DFT results

When AgBiO$_2$ [Pmc2$_1$] (under biaxial strain of -1% in the (001) plane) is calculated with PBE, the volume is 16.7 Å3/atom.

We ran PBE+D3(BJ) on MoCrO$_5$S [Pm] (under biaxial strain of -0.5% in the (001) plane) and found that its lowest q = 0 optical phonon frequency ν$_{opt}$ (minus sign if imaginary) is 38.46 cm-1.

When GeSi$_3$ [P2/m] (+0.5% strain applied along the [100] axis) is calculated with PET-OMAD-S (machine-learned potential), the energy difference ΔE with respect to the unstrained lattice is 0.259 meV/atom and the uniaxial normal stress (compression negative) is 0.814 GPa.

When beta-Si3N4 [P63/m] (started as P63/m) is calculated with PBE, the volume is 10.6 Å3/atom. In the lab, it shows a volume of 10.39 Å³/atom (150 K, diffraction).

When RbNbF3 [Pm-3m] (at 4 GPa) is calculated with PBEsol, the theoretical E$_{gap}$ is 0.00 eV.

When rutile SnO2 [P42/mnm] is calculated with LDA, the average electron effective mass is 0.18 m_0. In experiments on it, the electron mass is 0.3 m_e (density-of-states).

We ran PBEsol on SnSi4C5 [P3m1] (at 6 GPa) and found that its volume is 11.1 Å3/atom.

We ran PBE on CaMgFeH$_6$ [F$\bar{4}$3m] and found that its average electron effective mass is 0.91 m_0.

When GaAlSb$_2$ [R3m] (under biaxial strain of +1.5% in the (0001) plane) is calculated with PBE, the volume is 30.8 Å3/atom.

When InCuOTe [Pmm2] is calculated with PET-OMAD-S (machine-learned potential), the volume is 20.3 Å3/atom.

We ran r2SCAN on RuNi3Ge4 [Pm] and found that its N(E) within ~0.2 eV of E$_F$ is 0.252 states/eV per atom.

When cubic perovskite SrNbO$_3$ is calculated with PBE (remark: doubtful: it includes the strain energy of another functional's geometry), the ΔH$_f$ is -2.74 eV/atom.